Simulation summary

PET-OMat-S (machine-learned potential) predicts that Ag₂V₃S₆Te (space group P6̄2m, no. 189) (-1.2% uniaxial deformation along [11̄00]) has a cell volume per atom of 17.9 Å³/atom. As measured, unstrained Ag2V3S6Te (P-62m) has a volume of 17.74 Å³/atom (293 K, diffraction). r2SCAN+D3(BJ) gives 1T-TiSe₂ ((0001) in-plane biaxial strain of -1%) a cell volume per atom of 21.5 Å³/atom. Experiment gives unstrained TiSe2 (P-3m1) a volume of 21.80 Å³/atom (diffraction). PBE+D3(BJ) predicts that WSe₃ (space group P4̄2₁m, no. 113) ((001) in-plane biaxial strain of -1.6%) has a cell volume per atom of 32.7 Å³/atom. PBE predicts that TlScTe₂ (space group R3̄m, no. 166) has a cell volume per atom of 32.2 Å³/atom. LDA gives Ni3Sn (space group Fm-3m) a cell volume per atom of 12.2 Å³/atom. When it is measured, the volume is 13.37 Å³/atom (diffraction). MACE-MPA-0 (machine-learned potential) predicts that Si4GeC3 (space group Cm) (+1.5% uniaxial strain along [010]) has a cell volume per atom of 13.0 Å³/atom. PBE predicts that MgSiAs₂ (space group R3̄m, no. 166) ((0001) in-plane biaxial strain of +2%) has a cell volume per atom of 19.8 Å³/atom. PET-MAD-S 1.6 (machine-learned potential) predicts that Cs₆ZnSnS₆ (space group Cm, no. 8) ((100) in-plane biaxial strain of -1.2%) has a cell volume per atom of 36.2 Å³/atom. r2SCAN+D3(BJ) predicts that wurtzite MgO (space group P6₃mc, no. 186) has a cell volume per atom of 11.7 Å³/atom. In the lab, MgO (Fm-3m) shows a volume of 9.35 Å³/atom (300 K, diffraction). LDA predicts that Sr₂AgAuP₂ (space group P6̄m2, no. 187) has a cell volume per atom of 21.8 Å³/atom. PET-OMat-S (machine-learned potential) gives Ni₂AgSn (space group Fm3̄m, no. 225) ((110) in-plane biaxial strain of +1.2%) a cell volume per atom of 14.9 Å³/atom. PBE predicts that Si3Sb4 (space group Fd-3m) has a cell volume per atom of 26.8 Å³/atom. rigid-ion Morse (force field) predicts that rock-salt SrO has a cell volume per atom of 17.0 Å³/atom. As measured, it has a volume of 17.18 Å³/atom (diffraction). MEAM (force field) gives CoCu (space group P-6m2) (+1% uniaxial strain along [11-20]) a cell volume per atom of 11.6 Å³/atom. PET-MAD-S 1.6 (machine-learned potential) gives Ta₂N (space group P3̄m1, no. 164) a cell volume per atom of 13.4 Å³/atom. MACE-MPA-0+D3(BJ) (machine-learned potential) gives NbP (space group I4₁md, no. 109) a cell volume per atom of 15.1 Å³/atom.